DFT results

Task: estimate the DFT (PBEsol) result for trigonal MgSiN2 in No. 156 (remark: doubtful).
Answer: hole effective mass m_h* harmonically averaged over directions 0.961 m_0

Q: What does DFT-LDA give for trigonal ordered Hf0.25Zr0.25Ti0.5W2 in No. 156 (-1.2% biaxial strain in the (0001) plane)?
A: The computed energy gap is 0.0 eV.

Q: What does r2SCAN+rVV10 give for trigonal TiTeSe in No. 156?
A: The computed energy gap is 0.0 eV.

Q: What does rigid-ion Morse (force field) give for rhombohedral SnTiMn2O6 in No. 146?
A: The volume per atom is 11 A^3/atom.

Task: estimate the DFT (PBEsol) result for V2HfCN2 in I4/mmm (remark: without LO-TO splitting).
Answer: ω_max(Γ) 712 cm⁻¹

Task: estimate the MACE-MPA-0 (machine-learned potential) result for tetragonal In2O3 in No. 114.
Answer: formation energy per atom -1.6 eV/atom
Experiment gives In2O3 (Ia-3) a formation enthalpy of -221.3 kcal/mol (298 K).

Q: What does DFT (PBEsol) give for a 2D form of WS2?
A: The hole effective mass m_h* harmonically averaged over directions is 0.407 m_0 and the average two-dimensional elastic modulus E_2D is 148.1 N/m.

Q: What does DFT (PBEsol) give for MnFeCo2Ni4 in Pmm2 (+1.5% biaxial strain in the (001) plane)?
A: The volume per atom is 11 A^3/atom.

Q: What does DFT (PBEsol) give for monoclinic CuNi2Co in No. 10?
A: The shortest center-to-vertex distance in the Ni coordination polyhedron is 2.442 angstrom and the distance from nickel to the furthest atom in its first coordination sphere is 2.480 angstrom.

Task: estimate the SevenNet-0 (machine-learned potential) result for tetragonal RuZrSr2O6 in No. 123.
Answer: volume per atom 14 A^3/atom

Q: What does DFT (PBE) give for monoclinic ordered Ge0.3Si0.7 in No. 8 (+4.5% shear strain between [001] and [010])?
A: The computed minimum vertical band gap is 0.945 eV.

Q: What does PBE+U give for Cs6Mn2O7 in P21/c?
A: The net magnetic moment μ is 0.0 μ_B/atom.

Q: What does DFT-LDA give for monoclinic PtTiS4 in No. 10 (remark: doubtful: it includes the strain energy of another functional's geometry)?
A: The formation energy per atom is -1.0 eV/atom.

Task: estimate the DFT (PBE) result for monoclinic SnCSiO6 in No. 3.
Answer: average electron effective mass 0.71 m_0

Task: estimate the rSCAN result for rhombohedral Ti4MgO8 in No. 166 (+1.5% biaxial strain in the (0001) plane).
Answer: density of states within about 0.4 eV of the Fermi energy 0.323 states/eV per atom, ΔE vs. the undeformed cell 4.994 meV per atom and average in-plane stress (σ_xx + σ_yy)/2 (tensile > 0) 5.027 GPa

Task: estimate the DFT (PBE) result for orthorhombic TiFe2O5 in No. 36 (+3% uniaxial strain along [100]).
Answer: volume per atom 12 A^3/atom
Experimentally, unstrained TiFe2O5 (C2/c) has a volume of 10.43 Å³/atom (diffraction).

Q: What does r2SCAN+rVV10 give for orthorhombic ZnSiN2 in No. 33?
A: The computed energy gap is 3.9 eV.

Q: What does DFT-LDA give for orthorhombic Cu6SbAsSe8 in No. 38 (+0.75% biaxial strain in the (001) plane)?
A: The density of states within about 0.4 eV of the Fermi energy is 0.393 states/eV per atom.

Task: estimate the r2SCAN+rVV10 result for monoclinic ReMoSe4 in No. 8.
Answer: density of states within about 0.2 eV of the Fermi energy 0.442 states/eV per atom

Q: What does r2SCAN meta-GGA give for trigonal GaIn2Sb3 in No. 156 (+3% biaxial strain in the (0001) plane)?
A: The computed energy gap is 0.0 eV.

Task: estimate the DFT (PBEsol) result for orthorhombic MoW2Si6 in No. 21 (+1.5% biaxial strain in the (100) plane).
Answer: lowest optical-branch frequency at the BZ center (negative for an imaginary mode) 148.2 cm⁻¹

Q: What does SevenNet-0 (machine-learned potential) give for Ca2ZrRuO6 in P4/mmm?
A: The formation energy per atom is -2.4 eV/atom.

Task: estimate the DFT (PBE) result for LiY3Pd2Ag2 in R-3m.
Answer: formation energy per atom -0.3 eV/atom

Q: What does PET-OMat-S (machine-learned potential) give for trigonal InNaB2C2 in No. 164?
A: The volume per atom is 11 A^3/atom.

Q: What does SevenNet-l3i5 (machine-learned potential) give for monoclinic Al2Ga2Ca in No. 12?
A: The volume per atom is 21 A^3/atom.
When Al2Ga2Ca (I4/mmm) is measured, the volume is 20.16 Å³/atom (diffraction).

Q: What does rev-vdW-DF2 give for hexagonal Mo3NbTe8 in No. 187 (remark: doubtful)?
A: The lattice constant c is 27.93 angstrom.

Q: What does Tersoff (force field) give for rhombohedral Ge13Si in No. 160 (-1.5% biaxial strain in the (10-10) plane)?
A: The volume per atom is 22 A^3/atom.

Task: estimate the PET-MAD-S 1.6 (machine-learned potential) result for tetragonal RhNb in No. 123.
Answer: formation energy per atom -0.4 eV/atom

Q: What does SCAN give for tetragonal MnIr in No. 123?
A: The net magnetic moment μ is 0.0 μ_B/atom.

Task: estimate the SevenNet-l3i5 (machine-learned potential) result for monoclinic Al3Ga2InP6 in No. 8 (+1.6% uniaxial strain along [001]).
Answer: ΔE vs. the undeformed cell 1.228 meV per atom and uniaxial tensile stress (negative in compression) 1.156 GPa

Task: estimate the DFT-LDA result for monoclinic HfWO4 in No. 13 (remark: doubtful: the average over energy may be far from the value at the Fermi level itself, and can even change the other way).
Answer: density of states within about 0.4 eV of the Fermi energy 0.257 states/eV per atom

Q: What does DFT (PBEsol) give for rhombohedral ZnCu6 in No. 166 (-1.5% biaxial strain in the (0001) plane)?
A: The density of states within about 0.2 eV of the Fermi energy is 0.280 states/eV per atom, the ΔE vs. the undeformed cell is 5.410 meV per atom and the average in-plane stress (σ_xx + σ_yy)/2 (tensile > 0) is -4.721 GPa.